DFT results

According to r2SCAN, Co2RhSi (P21/m) has a formation energy of -0.40 eV per atom.

At the r2SCAN+rVV10 level, trigonal Ag2CoGe2Te5 (P-3, no. 147) shows a formation energy of -0.01 eV per atom.

According to HSE06+D3, orthorhombic As2O3 (arsenic trioxide) (Pna21, no. 33) has a formation energy of -1.18 eV per atom. When As2O3 (phase not stated) is measured, the formation enthalpy is -656.8 kJ/mol.

According to r2SCAN, Zr3Ta2Ga2Si (Cmcm) has a formation energy of -0.66 eV per atom.

At the r2SCAN+rVV10 level, 3R-niobium diselenide shows a formation energy of -1.01 eV per atom.

At the PBEsol level, orthorhombic CrMn4C3 (Cmcm, no. 63) shows a formation energy of -0.03 eV per atom.

According to r2SCAN, monoclinic BaSrHf2N4 (P21/m, no. 11) has a formation energy of -1.60 eV per atom.

At the r2SCAN+rVV10 level, HgBe3O4 (P21) shows a formation energy of -2.29 eV per atom.

According to r2SCAN, Ge2N (P21) has a formation energy of -0.01 eV per atom.

At the r2SCAN level, hexagonal Ti3B4C (P63/mmc, no. 194) shows a formation energy of -1.07 eV per atom.

At the r2SCAN level, tetragonal CaCdO2 (P4/mmm, no. 123) shows a formation energy of -2.26 eV per atom.

At the r2SCAN+rVV10 level, trigonal Mn2CrSbS6 (P-3m1, no. 164) shows a formation energy of -0.68 eV per atom.

According to r2SCAN+rVV10, monoclinic Y2Cr2S5 (P2/c, no. 13) has a formation energy of -1.71 eV per atom.

At the r2SCAN level, AuMoN (P-31m) shows a formation energy of -0.33 eV per atom.

According to r2SCAN, monoclinic SrScO2 (P21/m, no. 11) has a formation energy of -3.15 eV per atom.

At the r2SCAN+rVV10 level, AgGa2As (Pmm2) shows a formation energy of -0.09 eV per atom.

According to r2SCAN, monoclinic Sc3S4 (C2/m, no. 12) has a formation energy of -2.17 eV per atom.

According to r2SCAN, orthorhombic Fe2Ni2Ir (Pmmm, no. 47) has a formation energy of -0.11 eV per atom.

At the r2SCAN level, rhombohedral ZrNbN2 (R-3m, no. 166) shows a formation energy of -1.54 eV per atom.

According to r2SCAN, orthorhombic Ti2GeSi3 (Pmmn, no. 59) has a formation energy of -0.50 eV per atom.

At the r2SCAN level, Sr2RuIO6 (R-3) shows a formation energy of -1.83 eV per atom.

According to r2SCAN+U, Sr2LaCoO5 (P21/m) has a formation energy of -2.79 eV per atom.

At the r2SCAN level, NaSbN2 (I-42d) shows a formation energy of 0.06 eV per atom.

At the r2SCAN level, NaBeNi4Al6O18 (P21/m) shows a formation energy of -2.27 eV per atom.

At the r2SCAN level, tetragonal Li4CoFeS4 (I-4, no. 82) shows a formation energy of -1.03 eV per atom.

At the r2SCAN+rVV10 level, FrNdPo2 (P63/mmc) shows a formation energy of -1.39 eV per atom.

According to r2SCAN, monoclinic Y2Cu2MgS5 (P21/c, no. 14) has a formation energy of -1.60 eV per atom.

According to r2SCAN+rVV10, Zr(CO3)2 (Amm2) has a formation energy of -2.12 eV per atom.

According to r2SCAN+U, monoclinic Cu2CoScO5 (Cc, no. 9) has a formation energy of -1.70 eV per atom.

At the r2SCAN+rVV10 level, orthorhombic CuIn3Te5 (Fdd2, no. 43) shows a formation energy of -0.39 eV per atom.

According to r2SCAN+U, rhombohedral Cs2BaMo2O8 (R-3m, no. 166) has a formation energy of -2.42 eV per atom. In the lab, Cs2BaMo2O8 (R-3m) shows a formation enthalpy of -3067 kJ/mol (298.15 K, solution calorimetry).

At the r2SCAN level, Sr2O2(O2) (C2/m) shows a formation energy of -1.88 eV per atom. Experimentally, SrO2 (I4/mmm) has a formation enthalpy of -153.6 kcal/mol (298 K).